DFT results

| compound | space group | system | theory | bulk modulus [GPa] | measured |
|---|---|---|---|---|---|
| B2 IrY | - | - | PET-OMAD-S (machine-learned potential) | 134 | - |
| O3-NaO$_2$Rh | - | +2% biaxial strain in the (11-20) plane | PBEsol | 114 | - |
| ordered Sc$_{0.5}$Al$_{0.5}$N | No. 166 | - | PBEsol | 233 | - |
| AlGeY | No. 109 | - | PBEsol | 86 | - |
| rock-salt SrTe | Fm-3m | - | PBEsol | 36 | bulk modulus = 40 GPa (powder, high-pressure X-ray diffraction) |
| CaGaGeH | No. 156 | - | PBEsol | 56 | - |
| gallium(III) phosphide | - | at 1 GPa | PBEsol | 89 | GaP (F-43m) at ambient pressure: bulk modulus = 89.3 GPa |
| γ-magnesium silver antimonide | - | at 3 GPa | PBEsol | 81 | - |
| NbZn$_2$ | No. 227 | - | PBE | 157 | - |
| gallium antimonide | - | -1.2% biaxial strain in the (001) plane | PBEsol | 55 | unstrained GaSb (4-coordinated, F-43m): bulk modulus = 56.1 GPa |
| CsRbI2 | P4/mmm | - | LDA | 14 | - |
| AlNiRh | No. 156 | - | PBEsol | 198 | - |
| L12 HfRh$_3$ | - | - | PBEsol | 249 | - |
| tantalum diarsenide | No. 12 | - | PET-OMAD-S (machine-learned potential) | 135 | - |
| antifluorite Li2S | Fm-3m | - | PBE | 41 | bulk modulus = 41 GPa |
| CuAu-ordered GaP$_{0.5}$As$_{0.5}$ | - | +1.5% biaxial strain in the (001) plane | PBEsol | 72 | - |
| body-centered cubic sodium | - | - | PBEsol | 8 | bulk modulus = 6.8 GPa (bcc, 298 K) |
| palladium | - | - | PBE | 170 | bulk modulus = 176 GPa (cast) |
| Al2GaP2As | I-4m2 | - | PBEsol | 81 | - |
| CdCl2 | Pnnm | - | PBEsol | 33 | - |
| cubic zirconium trialuminide | - | - | PBE | 104 | - |
| dimanganese boride | No. 140 | - | PBEsol | 346 | - |
| ordered Si$_{0.5}$Ge$_{0.5}$ | No. 187 | -1.2% biaxial strain in the (10-10) plane | PBEsol | 88 | - |
| AlBN$_2$ | No. 156 | -2.25% uniaxial strain along [1-100] | PBEsol | 263 | - |